DFT results

Task: estimate the GGA-PBE result for TiWO5 (I4mm) (remark: doubtful).
Answer: electron effective mass m* 0.39 mₑ

Task: estimate the GGA-PBEsol result for Ti3Mo3Ga4 (Amm2).
Answer: V/N 15.2 Å3/atom

Q: What does r2SCAN meta-GGA give for Ga6AlSb7 (Imm2) (3 GPa)?
A: The hole effective mass (harmonic mean over directions) is 0.108 mₑ.

Task: estimate the rev-vdW-DF2 result for InGaAsCl (P3m1).
Answer: theoretical density 4.467 g/cm³, average nearest-neighbor distance 2.651 angstrom, lattice constant a 3.576 angstrom, lattice parameter c 19.80 angstrom and mean distance between the arsenic site and the 3 closest atoms 2.652 angstrom

Task: estimate the MACE-MPA-0 (machine-learned potential) result for FeCoB2 (P21/m).
Answer: V/N 7.8 Å3/atom

Task: estimate the LAK result for CaPbHfTiO6 (Pm) (remark: doubtful: the cells may differ in a second way, such as a distortion that only some of them made, so their differences needn't come from the stated change).
Answer: V/N 13.7 Å3/atom

Task: estimate the r2SCAN meta-GGA result for Sc3InN4 (Pm-3m) (5 GPa).
Answer: V/N 11.5 Å3/atom

Q: What does GGA-PBEsol give for perovskite KMgF3 (Pm-3m) (remark: without LO-TO splitting)?
A: The maximum zone-center phonon frequency (no LO-TO splitting) is 467 1/cm.
When KMgF3 (Pm-3m) is measured, the highest zone-centre phonon is 498 cm⁻¹ (cubic perovskite, highest of three infrared-active f1u modes, infrared absorption).

Q: What does GW (G0W0@PBE) give for cubic BAs (F-43m)?
A: The calculated bandgap is 1.87 eV.
As measured, it has a band gap of 1.82 eV (cubic (zinc blende), single crystal, 300 K, UV-visible absorption).

Q: What does GGA-PBEsol give for In4P3As (Cm)?
A: The electron effective mass m* is 0.03 mₑ.

Q: What does GGA-PBEsol give for AuInS2 (P3m1)?
A: The lattice constant a is 4.105 angstrom, the lattice parameter c is 6.643 angstrom, the theoretical density is 6.439 g/cm³ and the average nearest-neighbor distance is 2.455 angstrom.

Q: What does rSCAN give for Ga3P2Sb (P3m1) (remark: doubtful: it includes the strain energy of another functional's geometry)?
A: The ΔEf is -0.35 eV/atom.

Q: What does LAK give for Pb2CuO3 (Immm) (remark: doubtful: it includes the strain energy of another functional's geometry)?
A: The ΔEf is -1.10 eV/atom.

Task: estimate the GGA-PBEsol result for LiCNi3 (Pm-3m).
Answer: net magnetization 0.12 μB per atom

Q: What does GGA-PBEsol give for Ge2N2O (Cc) (uniaxial strain ε = +1% along [010])?
A: The V/N is 13.5 Å3/atom.
As measured, unstrained Ge2N2O (Cmc21) has a volume of 13.68 Å³/atom (diffraction).

Task: estimate the DFT-LDA result for Zn3InGaO6 (R3m) (biaxial ε∥ = +1.2%, (0001) plane).
Answer: electron effective mass m* 0.19 mₑ
Experimentally, unstrained Zn3InGaO6 (R-3m) has an electron mass of 0.2 m_e (Seebeck coefficient against carrier density).